Simulation summary

* ScAg2 (I4/mmm): optB88-vdW formation enthalpy -0.35 eV atom⁻¹
* GdScS3 (Pnma): PBE+D3 volume 20.8 Å³/atom; vs observed: volume = 21.24 Å³/atom (diffraction)
* scheelite SrWO4 (I41/a), on the r2SCAN structure: DD-RSH-CAM with spin-orbit coupling calculated band gap 7.89 eV
* Dy4GaSbS9 (Aea2): r²SCAN+D4 lattice constant a 13.443 Å, unit-cell parameter b 13.779 Å, cell parameter along the c axis 14.013 Å; vs observed: a = 13.476, b = 13.81, c = 14.011 Å (293 K, diffraction, on the paper's own axes)